rhombohedral PbLa2TiO6 (R-3, No. 148) | SevenNet-l3i5 (machine-learned potential) | mean atomic volume 15.5 A^3/atom
AuBiSe2 (P3m1) | PET-OMat-S (machine-learned potential) | mean atomic volume 31.9 A^3/atom
In2AlNP2 (P3m1), at 4.5 GPa | PBEsol | mean atomic volume 19.1 A^3/atom
calcite-type nitrate of soda | PBE+D3(BJ) | mean atomic volume 12.5 A^3/atom; vs measured: volume 12.48 Å³/atom (293 K, diffraction)
trigonal TiSn2C3 (P3m1, No. 156) | PBEsol | mean atomic volume 14.3 A^3/atom
monoclinic TiTaAl6 (C2/m, No. 12), ε_biax = +2% in the (001) plane | PBEsol | mean atomic volume 16.0 A^3/atom
trigonal TiMoN2 (P-3m1, No. 164) | RPBE | mean atomic volume 10.1 A^3/atom
trigonal Ga4N2PAs (P3m1, No. 156), ε_[0001] = +1.5%, uniaxial | MACE-MPA-0 (machine-learned potential) | mean atomic volume 16.8 A^3/atom
tetragonal SiO2 (silicon(IV) oxide) (P4_12_12, No. 92), under 4 GPa | PBE+D3(BJ) | mean atomic volume 11.9 A^3/atom; vs measured: SiO2 (P41212) at ambient pressure: volume 14.11 Å³/atom (10 K, diffraction)
rhombohedral Si3C (R3m, No. 160), ε_[0001] = -3%, uniaxial | GFN1-xTB (tight binding) (remark: doubtful: it relaxed to a cell whose proportions differ from the given one's by over 8%) | mean atomic volume 16.1 A^3/atom
PbGe (F-43m) | PET-MAD-S 1.6 (machine-learned potential) | mean atomic volume 32.3 A^3/atom
zinc blende ZnSe, ε_biax = +1% in the (001) plane | PBE | mean atomic volume 23.7 A^3/atom; vs measured: unstrained ZnSe (F-43m): volume 22.76 Å³/atom (diffraction)
rhombohedral Cs2Ni3HfF12 (R-3m, No. 166) | PBE+U | mean atomic volume 17.0 A^3/atom
tetragonal VNbO4 (P-42_1m, No. 113) | PBEsol | mean atomic volume 10.8 A^3/atom
wurtzite InP (P63mc) | GFN1-xTB (tight binding) | mean atomic volume 26.7 A^3/atom; vs measured: InP (F-43m): volume 25.03 Å³/atom (diffraction)
monoclinic ZrPtS4 (P2/m, No. 10), ε_[010] = +1%, uniaxial | PET-OMAD-S+D3(BJ) (machine-learned potential) | mean atomic volume 18.4 A^3/atom
tetragonal LaYGa2O6 (P4/mmm, No. 123) | PBE | mean atomic volume 11.6 A^3/atom
Nd2Fe12As4P3 (P-6) | PBE | mean atomic volume 13.3 A^3/atom
wurtzite aluminium nitride (P6_3mc, No. 186) | LDA | mean atomic volume 10.3 A^3/atom; vs measured: volume 10.43 Å³/atom (diffraction)
HgS (P3221) | optB88-vdW | mean atomic volume 23.3 A^3/atom; vs measured: volume 23.55 Å³/atom (diffraction)
hexagonal Al3V3N8 (P-6, No. 174), ε_[1-100] = +1.6%, uniaxial | MACE-MPA-0 (machine-learned potential) | mean atomic volume 12.9 A^3/atom
monoclinic HfSn2GeO8 (Cm, No. 8) | vdW-DF2 | mean atomic volume 14.5 A^3/atom
Ti3MoAl8 (Imm2), -1% uniaxial strain along [100] | PBEsol | mean atomic volume 15.3 A^3/atom
monoclinic Al5In3P2As2Sb4 (Cm, No. 8), ε_biax = +1.6% in the (010) plane | PBEsol | mean atomic volume 27.6 A^3/atom